compound & space group & theory & result & measured \\
\hline
HfCoSn & P$\bar{6}$2m & r²SCAN & largest sphere-integrated spin magnetic moment 1.24 μ_B; avg. spin splitting (VBM − 1 eV to VBM) 0.008 eV; splitting between spin-up and spin-down bands averaged over the bottom 1 eV of empty states 0.013 eV; largest transport spin polarization 0.0 %; energy difference E$_{non}$-AM − E$_{AM}$ between the most stable non-altermagnetic and altermagnetic orders 26 meV per magnetic atom & - \\
MnFeAl$_{2}$ & P4/mmm & r²SCAN & largest sphere-integrated spin magnetic moment 3.16 μ_B & - \\
Ca$_{2}$CoAgN & P4/mmm & r²SCAN & largest sphere-integrated spin magnetic moment 1.20 μ_B & - \\
CeCm$_{5}$N$_{6}$ & C2/m & r²SCAN & largest sphere-integrated spin magnetic moment 6.49 μ_B & - \\
NiSe3O9 & Cc & r²SCAN+U & largest sphere-integrated spin magnetic moment 1.72 μ_B; avg. spin splitting (VBM − 1 eV to VBM) 0.024 eV; splitting between spin-up and spin-down bands averaged over the bottom 1 eV of empty states 0.037 eV & - \\
CrRu2 & C2/m & r²SCAN & largest sphere-integrated spin magnetic moment 2.42 μ_B & - \\
CrSnS3 & P21/m & r²SCAN+rVV10 & largest sphere-integrated spin magnetic moment 2.80 μ_B & - \\
CrCoAlB$_{2}$ & Amm2 & r²SCAN & largest sphere-integrated spin magnetic moment 0.89 μ_B & - \\
RbKRhF$_{6}$ & P3m1 & r²SCAN & largest sphere-integrated spin magnetic moment 0.59 μ_B & - \\
TlNpF$_{5}$ & Immm & r²SCAN+U & largest sphere-integrated spin magnetic moment 2.53 μ_B & - \\
PbCrO(BO$_{3}$) & Pnma & r²SCAN+U & largest sphere-integrated spin magnetic moment 2.40 μ_B; avg. spin splitting (VBM − 1 eV to VBM) 0.009 eV; splitting between spin-up and spin-down bands averaged over the bottom 1 eV of empty states 0.014 eV & - \\
Ba$_{3}$MgRh$_{2}$O$_{9}$ & P$\bar{3}$m1 & r²SCAN & largest sphere-integrated spin magnetic moment 0.85 μ_B & - \\
Sr$_{6}$Co$_{4}$O$_{13}$ & C2/m & r²SCAN+U & largest sphere-integrated spin magnetic moment 2.82 μ_B & - \\
Y$_{2}$Cu$_{2}$O$_{5}$ & Pnma & r²SCAN & largest sphere-integrated spin magnetic moment 0.54 μ_B; energy difference E$_{non}$-AM − E$_{AM}$ between the most stable non-altermagnetic and altermagnetic orders -2.8 meV per magnetic atom & - \\
monoclinic wolframite-type CuWO$_{4}$ & P2/c & r²SCAN & largest sphere-integrated spin magnetic moment 0.68 μ_B & CuWO4 (P-1): ordered moment = 0.67 μB (for Cu) \\
CeAuSb$_{2}$ & P4/nmm & r²SCAN+rVV10 & largest sphere-integrated spin magnetic moment 0.93 μ_B & ordered moment = 1.8 μB (for Ce, give or take 0.2, the amplitude of a sinusoidal spin-density wave, at 2 K, by neutron diffraction, on a single crystal) \\